[DFT-PBEsol] Na4BrCl3 (space group Pm-3m), +4.5% biaxial strain in the (001) plane: density = 2.345 g/cm³, mean distance to the nearest neighbour = 2.793 Å, shortest distance from Br to its first shell of neighbours = 2.793 Å, longest distance from Br to its first shell of neighbours = 2.969 Å, strain normal to the (001) plane = -1.694 %
[DFT-PBE] As6 Mn3 Ni20 (space group Fm-3m): net magnetic moment = 0.5 μB/atom
[DFT-PBEsol] alpha-Ta5Si3 (space group I4/mcm), started as Fmmm: density of states within about 0.4 eV of the Fermi level = 0.353 states/eV per atom
[MACE-MPA-0 (machine-learned potential)] Ca1 Eu1 Mn4 P4 (space group P2/m), -1.6% biaxial strain in the (001) plane: energy relative to the unstrained cell = 4.308 meV/atom, mean in-plane stress, positive in tension = -2.582 GPa
[DFT-PBE] Hf1 O4 Zn2 (space group Fd-3m): mean electron effective mass = 0.33 m_e
[DFT (LDA)] Na1 P2 Sb1 (space group Fd-3m): volume = 45 Å³/atom
[WC] Al1 Cu2 Ga1 O4 (space group P-3m1): theoretical band gap = 1.2 eV; vs expt.: CuAl0.5Ga0.5O2 (alloy, R-3m): band gap = 2.84 eV (optical absorption)
[DFT-PBE] GaAlNP (space group P3m1): lowest optical phonon at the zone centre (negative if imaginary) = 112.1 cm⁻¹
[DFT-r2SCAN] CsCl-type CsAu, at 6 GPa: volume = 31 Å³/atom; vs expt.: CsAu (Pm-3m) at ambient pressure: volume = 38.60 Å³/atom (293 K, diffraction)
[MACE-MPA-0 (machine-learned potential)] InGaNAs (space group R3m), -3% biaxial strain in the (0001) plane: volume = 19 Å³/atom
[DFT (LDA)] Zn5S4Te (space group R-3m): density of states within about 0.2 eV of the Fermi level = 0.158 states/eV per atom
[PBE+D3(BJ)] In4 S2 Se1 Te1 (space group P3m1): lattice constant a = 4.036 Å, lattice constant c = 16.57 Å, density = 5.186 g/cm³, mean distance to the nearest neighbour = 2.649 Å
[DFT-PBE] Ag1 Cu2 Li1 Te2 (space group P-3m1): theoretical band gap = 0.0 eV
[DFT (LDA)] Bi1 Cs2 Cu1 I6 (space group P4/mmm): theoretical band gap = 0.0 eV
[DFT-PBEsol] Na2CaOF2 (space group P4/mmm), -1% biaxial strain in the (001) plane: static dielectric constant = 6
[DFT-PBEsol] hexagonal WSi2 (space group P6422): volume = 13 Å³/atom; vs expt.: WSi2 (I4/mmm): volume = 13.48 Å³/atom (diffraction)